Simulation summary

| crystal | space group | theory | remark | result | expt. |
|---|---|---|---|---|---|
| Pt(100) on a Bi2MoO6(110) substrate | - | r²SCAN+rVV10 | this method failed a lab check: work of separation | separation work 1.15 J/m^2 | - |
| AgCoO2(0001) on a cubic BN(111)B substrate | - | r²SCAN+rVV10 | - | separation work 1.27 J/m^2; minimum interfacial distance 2.05 Å; interface dipole -0.622 eV | - |
| film of NdTe(100) on MoSe2(0001) | - | r²SCAN+rVV10 with HSE06 band edges | this method failed a lab check: a barrier's change between two metals on one substrate; 4f levels left out | E_c − E_F at the interface 0.431 eV; E_F − E_v at the interface 0.971 eV | - |
| junction between β-Ga1.75Al0.25O3 and β-Ga1.75In0.25O3 (substrate: β-Al0.5In0.25Ga1.25O3(001)) | - | a dielectric-dependent hybrid+SOC | - | conduction-band edge of the second layer above that of the first layer -0.332 eV; computed band gap E_g of the first layer 5.15 eV; computed band gap E_g of the second layer 4.83 eV | - |
| α-Ti3SiC2 | - | r²SCAN | - | mean atomic volume 12 Å^3/atom | volume 11.89 Å³/atom (diffraction) |
| Pca21 Bi2MoO6(100) on F-43m BeTe(110) | - | r²SCAN+rVV10 with HSE06 band edges | - | valence-band edge of the film above that of the substrate -3.10 eV; conduction-band edge of the film above that of the substrate -2.43 eV | - |
| Nb3Ge(111) on a cubic ZrO2(111) substrate | - | r²SCAN+rVV10 | this method failed a lab check: work of separation | separation work 1.93 J/m^2 | - |
| Cu3Au(111) on Ti-ended Ti2SC(0001) (211 MAX structure) | - | r²SCAN+rVV10 | - | ideal work of separation (W_sep) 4.04 J/m^2; work of adhesion (capped at twice the metal surface energy) 3.26 J/m^2; contact angle (CA) 0 degrees; separation between the metal and substrate slabs 2.30 Å | - |
| WC-type VN | P-6m2 | r²SCAN | - | E_f -1.4 eV atom⁻¹ | VN (Fm-3m): formation enthalpy -52 kcal/mol (298 K) |
| I4/mcm CuAl2(211) on Fm-3m TiC(100) | - | r²SCAN+rVV10 | - | separation work 2.43 J/m^2; minimum interfacial distance 1.93 Å; work function difference (film minus the substrate) -0.433 eV | - |
| MoC(10-11) on a Ni2Ge(100) substrate | - | r²SCAN+rVV10 | - | separation work 3.94 J/m^2; minimum interfacial distance 1.89 Å; work function difference (film minus the substrate) -0.796 eV | - |
| Nb on BAs(110) | - | r²SCAN with HSE06 band edges | this method failed a lab check: a barrier's change between two contacts on one III–V crystal; this method failed a lab check: a barrier's change between two nitrides or other such compounds on Si or Ge | E_c − E_F at the interface 1.24 eV; E_F − E_v at the interface 0.517 eV | - |